formula; symmetry; system; functional; remark; result; lab value
ThZr5C5N; P21/m; (001) surface; r²SCAN; -; work function φ 2.2 eV; -
NbO; Pm-3m; -; r2SCAN+rVV10; -; V/N 12 Å³/atom; volume 12.44 Å³/atom (diffraction)
YBiSc2B4O12; P-1, triclinic; (101) slab; r²SCAN; -; surface energy 0.8 J m⁻²; -
Ir3Ca4; I-43d, cubic; -; r²SCAN; -; "ρ 7.69 g/cm^3; energy relative to competing phases 448 meV/atom; E_coh per atom 4.22 eV per atom; density of states at the Fermi level 1.11 per eV per atom"; -
Pt3Ni2V4; Immm, orthorhombic; -; r²SCAN; -; theoretical band gap Eg 0.0 eV; -
HgCuSBr; P2_1/m, monoclinic; -; HSE06; -; net magnetization 0.0 μB/atom; -
HfSc14MnO24; P-1, triclinic; -; HSE06; -; theoretical Eg^dir 3.92 eV; -
AgBaNaSiO4; P-42c, tetragonal; -; r²SCAN; -; "ρ 5.21 g/cm^3; energy relative to competing phases 64 meV/atom; E_coh per atom 5.09 eV per atom"; -
YBi3O6; Im-3m; -; r²SCAN; -; B0 101 GPa; -
layered alpha-AlLiO2; -; -; G0W0 from r2SCAN; -; "minimum over k of Ec(k) − Ev(k) in r2SCAN-based G0W0 10.21 eV; direct QP gap minus fundamental QP gap (G_0W_0 from r2SCAN) 0.11 eV"; -
B3As2P; Cmc21; -; the RPA on formation and cohesion (on r2SCAN's orbitals); -; "RPA formation energy -0.26 eV per atom; E_coh (RPA) 4.55 eV per atom"; -
Sn8In3Rh9K3; P-6m2, hexagonal; -; r2SCAN+rVV10; -; B0 40 GPa; -
AlCuF6; P2_1/c, monoclinic; -; r2SCAN+rVV10; -; "shear modulus μ 60 GPa; elastic modulus 134 GPa"; -
HgH2F2O; P2_1, monoclinic; -; r2SCAN+rVV10; -; V/N 11 Å³/atom; -
AlGaIn2As4; Pc, monoclinic; -; r²SCAN; -; "shear modulus μ 36 GPa; elastic modulus 91 GPa"; -
Hf2TeS3; R-3m; -; the study of doping limits (r2SCAN+rVV10, against HSE06's band edges); -; "p-type Fermi level limit above Ev -0.04 eV; n-type Fermi-level limit below EC -1.25 eV"; -
LuGdSiO5; P2_1/c, monoclinic; -; r2SCAN+U ΔSCF; -; Ce³⁺ Stokes shift 0.70 eV; -
Ba2LiKGe4Te; P-42m, tetragonal; -; r²SCAN; -; ε∞ (r2SCAN) 7.62; -
W2La2O9; Pbcn, orthorhombic; (211) slab; r²SCAN; perhaps lowered by a distortion; surface energy 0.9 J m⁻²; -
RhLaGe2; Cmcm, orthorhombic; (131) slab; r²SCAN; on (131), next to Rh; "DFT-r2SCAN reaction barrier for H2 dissociation from the adsorbed molecular precursor 0.12 eV; energy of the H2 dissociation transition state with the r2SCAN functional -0.02 eV"; -
Na2LiBa4AgTe4F4; P-4m2; -; r2SCAN+rVV10; -; B0 39 GPa; -
LiBiO4H2; C2/m, monoclinic; scheme: MBD-FI, parts: layers; HSE06+TS (on r2SCAN+rVV10's structures); unreliable with an alkali metal; HSE06+TS exfoliation energy 67.8 meV/Å²; -
V7CaO8; C2/m, monoclinic; (001) slab, on: cation; r2SCAN+U; -; "adsorption energy of CO at a cation site -1.34 eV; adsorption energy of H2O at a cation site -0.71 eV; CO adsorption energy minus H2O adsorption energy on a metal/metalloid cation -0.63 eV"; -
AcRaS2; R-3m, rhombohedral; -; PBEsol; -; E_form -2.0 eV per atom; -